First-principles data

Compound; Symmetry; System; Functional; Remark; Result; lab value
NbWS4; P-6m2; point defect W_i^{0}, 24 atoms per supercell, pure elements as reference; PBE+D3(BJ); -; formation energy 0.18 eV; -
AsP2N5; Cm; -; PBEsol; -; "mean electronic dielectric constant ε∞ 5.664; long-wavelength refractive index n∞ averaged over polarisation directions 2.380"; -
Hf2ZrS2Se4; Cm; -; MACE-MPA-0+D3(BJ) (machine-learned potential); -; E_form -1.47 eV per atom; -
ordered Ga0.8Al0.2As; Cm; point defect V_As^{0} (site 3 of 5), 30 atoms per supercell, pure elements as reference; PBE; doubtful; formation energy 3.42 eV; -
CaCu5-type GdCo5; -; -; MACE-MPA-0 (machine-learned potential); not the ground state; volume per atom 13.9 Å3/atom; volume = 14.12 Å³/atom (diffraction)
Pd3Li3Al2; Pmm2; neutral O interstitial, 32-atom cell; r2SCAN; -; DOS near EF (about ±0.4 eV) 0.338 states/eV per atom; -
ordered CuCl0.5Br0.5(010) surface; Pmc21; t_film = 13.2 Å; PBEsol; -; computed band gap 1.02 eV; -
tetragonal PbWO4(001) surface; -; t_film = 11.9 Å; PBEsol; -; computed lowest direct band-gap energy E_dir 3.001 eV; bulk PbWO4 (I41/a): optical gap = 4.3 eV (exciton peak from polarized reflectivity)
InB2N3; Cm; -; PET-MAD-S 1.6 (machine-learned potential); -; "VRH shear modulus G 78.54 GPa; Hill-averaged Young's modulus 199.6 GPa; highest zone-center phonon frequency of the computed cell 1310 1/cm"; -
TaW3(110) surface; Fm-3m; t_film = 6.7 Å; PBE; -; E_vac − EF 4.89 eV; -
NiAs-type CrSb(11-20) surface; P63/mmc; t_film = 4.0 Å; PBEsol; -; "DOS near EF (about ±0.4 eV) 0.549 states/eV per atom; spin polarisation near the Fermi level 58.63 %; largest on-site spin moment 3.247 μ_B"; -
GaPSe4; I-4; -; PBE; -; "unit-cell parameter a 5.972 angstrom; lattice constant c 9.387 angstrom; D_calc 4.132 g/cm³; mean nearest-neighbour (NN) spacing 2.277 angstrom; minimum atomic pair distance r_min 2.240 angstrom"; -